Calculated properties

Task: estimate the r2SCAN0 result for Ba2BeF6 [#139].
Answer: net moment 0.00 μB/atom

Task: estimate the r2SCAN+U result for BiFeO3 [#148].
Answer: largest atomic moment 4.01 μB, magnetisation 0.00 T and lead of parallel spins over the best other order -9 meV per magnetic atom
In experiments on BiFeO3 (R3c), the saturation magnetisation is 0.0013 T (298 K, approximate, epitaxial film of an antiferromagnet). In experiments on BiFeO3 (rhombohedrally distorted perovskite, R3c), the ordered moment is 4.11 μB (single crystal, for Fe).